1. Rb2CuRhF6 in Fm-3m: HSE06 calculated Eg^dir 2.433 eV
2. CsO2Cl in Cmcm: optB88-vdW electron band mass 0.86 m₀
3. ScAlCl6, two-dimensional crystal: r2SCAN E_vac − E_VBM 8.42 eV
4. cubic perovskite calcium metastannate: PET-OMat-S+D3(BJ) (machine-learned potential) volume per atom 13.2 A^3/atom [expt.: volume = 10.97 Å³/atom (diffraction)]
5. C4H12Br4FeP in F-43m, +1% (001) biaxial strain: rVV10 (remark: without LO-TO splitting) highest-frequency Γ mode without LO–TO splitting 3046 cm^-1
6. Ti5W3CN3 in Imm2, pressurized to 4 GPa: r2SCAN longest center-to-vertex distance in the N coordination polyhedron 2.131 Å, dilatation ΔV/V -1.497 %
7. ordered TaMo0.5W0.5SiC3 in Cm, +1.2% (001) biaxial strain: SevenNet-l3i5 (machine-learned potential) strain energy 2.751 meV atom⁻¹, direction-averaged in-plane stress σip (positive for tension) 2.863 GPa
8. Sr2MgIn3 in Cm: MACE-MPA-0 (machine-learned potential) lowest q = 0 optical phonon frequency ν_opt (minus sign if imaginary) 56.42 cm^-1
9. ZnPbO3 in R32, R32 order with 57% unlike pairs: r2SCAN+rVV10 formation enthalpy -1.27 eV per atom
10. Ta2IrAl3 in P63/mmc: AM05 (remark: doubtful: it includes the strain energy of another functional's geometry) formation enthalpy -0.56 eV per atom
11. La2Zn2Cu in C2/m: PET-MAD-S 1.6 (machine-learned potential) (remark: doubtful: it relaxed to a cell whose proportions differ from the given one's by over 8%; without LO-TO splitting) highest-frequency Γ mode without LO–TO splitting 177 cm^-1
12. TiNbNi2Zn2 in P-3m1, +0.75% biaxial strain in the (0001) plane: PBEsol calculated band gap 0.00 eV